Simulation summary

When Rb2In2(Te4O10)(TeO3)2 [P-1] is calculated with vdW-DF3-opt2, the volume is 17 Å³/atom. In the lab, it shows a volume of 17.27 Å³/atom (298 K, diffraction).
When RbFeMo2O8 [P-3m1] is calculated with r2SCAN+U (remark: the highest polar mode's), the TO phonon at Γ is 972 cm⁻¹.
When AuCd-type PtMo is calculated with PBE+D3, the volume is 15 Å³/atom.
When Os4EuSb12 [Im-3] is calculated with RPBE, the spin moment of Eu is 6.82 μB and the spin moment of Os is 0.09 μB.
We ran HSE06 on gamma-CuCl and found that its calculated least direct gap is 2.35 eV. Measurements on CuCl (F-43m) find a band gap of 3.4 eV.
When NdN [Fm-3m] is calculated with r2SCAN0, the lattice constant a is 5.145 Å. In the lab, it shows a = 5.151 Å (NaCl type).
We ran RPA on rocksalt SrS (geometry optimized at the r²SCAN+rVV10 level) and found that its cohesive energy is 4.62 eV per atom. As measured, it has a cohesive energy of 218.4 kcal/mol, or 4.735 eV per atom (experimental atomization energy per formula unit).
When rutile-type MnF2 is calculated with r2SCAN+U (remark: without LO-TO splitting), the highest zone-center phonon frequency is 475 cm-1. Measurements on it find a highest zone-centre phonon of 476 cm⁻¹ (rutile, single crystal, 298 K, B2g, highest Raman-active mode; infrared modes not listed, Raman scattering).
We ran B3LYP on inverse spinel CuFe2O4 [Imma] and found that its calculated band gap is 2.5 eV.
When 2H-MoSe2 [P63/mmc] is calculated with r2SCAN+rVV10, Reuss's bound, as under hydrostatic pressure, the bulk modulus is 38 GPa. When MoSe2 (P63/mmc) is measured, the bulk modulus is 45.7 GPa.
When rhombohedral B4C is calculated with LDA, the static dielectric constant is 9. In the lab, it shows a static permittivity of 10 (rhombohedral).
When foordite (Nb2SnO6) is calculated with SCAN, the calculated least direct gap is 2.10 eV.
We ran revPBE on orthorhombic BaI2 [Pnma] and found that its volume is 48 Å³/atom. When it is measured, the volume is 42.18 Å³/atom (diffraction).
When niningerite (MgS) is calculated with revTPSS (remark: without LO-TO splitting), the highest zone-center phonon frequency is 239 cm-1. Experiment gives it a highest zone-centre phonon of 240 cm⁻¹ (infrared spectroscopy).
We ran vdW-DF-cx on alpha-Dy2S3 and found that its lattice constant a is 7.206 Å, its lattice constant b is 3.849 Å and its lattice constant c is 15.012 Å. Experimentally, Dy2S3 (Pnma) has a = 7.284, b = 3.881, c = 15.143 Å (diffraction, on the paper's own axes).
When MoVO5 [P4/n] is calculated with RPBE, the formation energy is -2.1 eV/atom.
We ran SCAN on NaCaB5O6(OH)6·5H2O [P-1] and found that its formation energy is -1.8 eV/atom.
We ran PBEsol on apatite Ca5P3O12F and found that its volume is 12 Å³/atom. When it is measured, the volume is 12.50 Å³/atom (diffraction).
We ran r2SCAN+D3 on NdB6 [Pm-3m] and found that its isotropic shear modulus is 122 GPa, its isotropic Young's modulus is 299 GPa, its isotropic Poisson's ratio is 0.230, its elastic constant C11 is 495 GPa, its elastic constant C12 is 29.7 GPa and its elastic constant C13 is 29.7 GPa. In experiments on it, the C11 is 469 GPa (single crystal, 200 K, ultrasonic) and the C12 is 73 GPa (single crystal, 200 K, ultrasonic).
We ran MS2 on orthorhombic I [Cmce] and found that its longitudinal speed of sound is 1.74 km/s, its transverse speed of sound is 1.06 km/s and its Debye temperature is 80.1 K. As measured, I (Cmce) has a Debye temperature of 105 K (from measurements near half the Debye temperature).
When Sb5O7I [P2_1/c] is calculated with PBE+D3, the lattice constant a is 6.780 Å, the lattice constant b is 12.593 Å, the lattice constant c is 13.434 Å and the cell angle β is 121.36 degrees.
When alpha-KNO3 is calculated with PBEsol, the formation energy is -1.1 eV/atom. In experiments on KNO3 (Pnma), the formation enthalpy is -494.5 kJ/mol, or -1.025 eV/atom (298.15 K, National Bureau of Standards evaluation of thermochemical measurements).
When Nb2CaO6 [Pbcn] is calculated with RPBE, the electronic permittivity is 4.52.
We ran r2SCAN on K3Ta2AsS11 [Cc] and found that its cohesive energy is 4.15 eV per atom.
When B1 LiH is calculated with vdW-DF2 (remark: without LO-TO splitting), the highest zone-center phonon frequency is 476 cm-1. In the lab, it shows a highest zone-centre phonon of 590.4 cm⁻¹ (zone-centre TO phonon).
When zincblende AlN is calculated with r2SCAN, the highest phonon at Γ with LO-TO splitting is 909 cm⁻¹ and the LO phonon at Γ is 909 cm⁻¹. In experiments on AlN (F-43m), the zone-centre LO phonon is 902 cm⁻¹ (zincblende).
When CdI2-type GeI2 [P-3m1] is calculated with MS2, the formation energy is -0.3 eV/atom. Experimentally, GeI2 (P-3m1) has a formation enthalpy of -77.83 kJ/mol (powder, 298 K, solution calorimetry).
We ran rVV10 on CdI2-type CoI2 and found that its volume is 29 Å³/atom.
We ran PBE+D3 on YTe3 [Cmcm] and found that its longitudinal speed of sound is 3.53 km/s, its transverse speed of sound is 1.98 km/s and its Debye temperature is 206 K. Experiment gives YTe3 (Cmcm) a Debye temperature of 184 K (in the charge-density-wave state, from the low-temperature heat capacity, on a single crystal).
When NH4Cl phase III is calculated with SCAN, the elastic constant C33 is 48.4 GPa, the elastic constant C44 is 14.3 GPa and the elastic constant C66 is 14.3 GPa.
We ran AM05 on K3B6O10Cl [R3m] and found that its lattice constant a is 10.103 Å and its lattice constant c is 9.023 Å. In experiments on it, a = 10.075, c = 8.864 Å (296 K, diffraction).
We ran rev-vdW-DF2 on monoclinic Cu2GeS3 [Cc] and found that its longitudinal speed of sound is 5.20 km/s, its transverse speed of sound is 2.72 km/s and its Debye temperature is 338 K. In the lab, it shows a longitudinal speed of sound of 5.66 km/s (298 K, ultrasonic) and a Debye temperature of 254 K (300 K).